Simulation summary

GFN1-xTB (tight binding) predicts that Si3Ge2Sn (space group P3m1) has a GH of 26.70 GPa, an E_Hill of 70.77 GPa, a single-crystal elastic constant C11 of 102.1 GPa, a single-crystal elastic constant C12 of 53.97 GPa, a single-crystal elastic constant C13 of 41.38 GPa and a single-crystal elastic constant C33 of 130.9 GPa.
MACE-MPA-0 (machine-learned potential) gives rutile GeO2 (space group No. 136) a cell volume per atom of 9.7 Å3/atom. Experiment gives it a volume of 9.20 Å³/atom (diffraction).
PET-MAD-S 1.6 (machine-learned potential) predicts that CdHg3STe3 (space group No. 25) has a formation energy per atom of -0.29 eV per atom.
PBE+D3(BJ) gives wurtzite ZnO (space group P63mc) (remark: doubtful) a relative permittivity εr (electronic contribution, averaged over directions) of 5.370. When ZnO (P63mc) is measured, the electronic permittivity is 3.75 (wurtzite).
LDA predicts that TaNbSSe3 (space group No. 156) (+1.5% biaxial strain in the (0001) plane) (remark: doubtful) has a N(E) within ~0.4 eV of EF of 0.696 states/eV per atom.
PBEsol gives Ge2SiN4 (space group No. 74) an a of 5.705 Å, a lattice parameter b of 5.731 Å, a length of lattice vector c of 8.092 Å, a density ρ of 5.759 g/cm3, an average nearest-neighbour interatomic distance of 1.902 Å and a minimum first-shell distance around Ge of 1.880 Å.
PBEsol gives GeSi2O6 (space group No. 21) (-1.6% biaxial strain in the (010) plane) an elastic strain energy of 4.164 meV atom⁻¹ and an average in-plane normal stress (+ tensile, − compressive) of -2.679 GPa.
MEAM (force field) predicts that PtNi2 (space group No. 139) (+1.6% uniaxial strain along [110], other dimensions held) (remark: doubtful: it relaxed to a cell whose proportions differ from the given one's by over 8%) has an elastic strain energy of 2.674 meV atom⁻¹ and a uniaxial normal stress (compression negative) of 4.210 GPa.
GFN1-xTB (tight binding) predicts that Ge3SiC2 (space group No. 156) (at 0.5 GPa) has a N(E) within ~0.2 eV of EF of 0.321 states/eV per atom.
GFN1-xTB (tight binding) gives GeSi2N4 (space group No. 9) (+2% biaxial strain in the (001) plane, other dimensions held) (remark: doubtful) a directionally averaged hole effective mass (harmonic mean) of 2.371 mₑ.
GLLB-SC gives PbSnSe2 (space group P4mm) a computed smallest direct gap of 0.943 eV.
optB88-vdW predicts that MnP-type NiSi (space group No. 62) (+4.5% shear strain between [010] and [100]) has a N(E) within ~0.2 eV of EF of 0.265 states/eV per atom.
PET-OMat-S (machine-learned potential) predicts that Re3Fe3Pt2 (space group Amm2) has a minimum optical phonon frequency ω_min at the Γ point (imaginary modes negative) of 90.34 cm-1.
r2SCAN predicts that W2MoN3 (space group Imm2) (+2.4% biaxial strain in the (001) plane) has a computed band gap of 0.00 eV.
MACE-MPA-0 (machine-learned potential) predicts that Ru2CoPdSi8 (space group No. 160) has a cell volume per atom of 14.9 Å3/atom.
r2SCAN predicts that Cd2Sn2GeO8 (space group No. 12) has an a of 13.96 Å, a lattice parameter b of 3.148 Å, a length of lattice vector c of 10.29 Å, a density ρ of 6.173 g/cm3, an average nearest-neighbour interatomic distance of 1.994 Å and a conventional unit cell angle β of 127.9 °.
HSEsol gives Li2SbNbO6 (space group No. 123) a computed smallest direct gap of 3.542 eV.
PBEsol predicts that ZnCd2WN4 (space group No. 7) (+1.5% biaxial strain in the (001) plane) has a cell volume per atom of 14.2 Å3/atom.
GLLB-SC gives CuNbO3 (space group No. 167) (-3% uniaxial strain along [11-20]) a computed smallest direct gap of 1.846 eV. As measured, unstrained CuNbO3 (C2/m) has a smallest direct gap of 2.09 eV (powder, diffuse reflectance).
PBE gives TiO2 (space group No. 154) (+1.6% biaxial strain in the (0001) plane) an elastic strain energy of 2.199 meV atom⁻¹ and an average in-plane normal stress (+ tensile, − compressive) of 1.116 GPa.
PBEsol gives HfWO4 (space group No. 65) a density ρ of 9.975 g/cm3, an average nearest-neighbour interatomic distance of 2.025 Å, an a of 6.768 Å, a lattice parameter b of 6.943 Å, a length of lattice vector c of 3.021 Å and a ⟨d⟩ from the W site to its 6 NNs of 2.034 Å.
PBE0@PBE predicts that Li2NbBiO6 (space group No. 148) has a computed smallest direct gap of 3.988 eV.
PET-OMat-S (machine-learned potential) predicts that cubic WO3 has a minimum optical phonon frequency ω_min at the Γ point (imaginary modes negative) of 87.13 cm-1.
PBEsol predicts that a two-dimensional structure of Cr4S3OBr4 (+2% biaxial strain in its plane) has an average nearest-neighbour interatomic distance of 2.302 Å, a height difference Δz between the highest and lowest atoms of 5.518 Å, a minimum first-shell distance around O of 2.065 Å and a maximum distance from O to its first-shell neighbors of 2.200 Å.
PBE predicts that Sc3Ni9Ga4 (space group No. 221) has a formation energy per atom of -0.49 eV per atom.
HSE06 gives WZ AlAs a computed band gap of 2.44 eV. As measured, AlAs (cubic, F-43m) has a band gap of 2.16 eV (indirect).
PET-OMAD-S (machine-learned potential) gives RbCuTe (space group No. 129) (+0.5% biaxial strain in the (001) plane) a cell volume per atom of 28.4 Å3/atom.
PBE gives GaAlAsSb (space group R3m) (-1% biaxial strain in the (0001) plane) an out-of-plane strain ε⊥ for the (0001) orientation of 0.479 %.
MACE-MPA-0+D3(BJ) (machine-learned potential) gives Mg2SnSe3 (space group No. 71) a B0 of 61 GPa.
HSE03 predicts that YCrAsS (space group No. 129) has a computed band gap of 0.00 eV.
PBEsol gives Fe5Ni3 (space group C222) a cell volume per atom of 10.9 Å3/atom.
PBEsol gives B2 RbBr (+2.25% uniaxial strain along [110]) (remark: doubtful) a directionally averaged hole effective mass (harmonic mean) of 1.103 mₑ.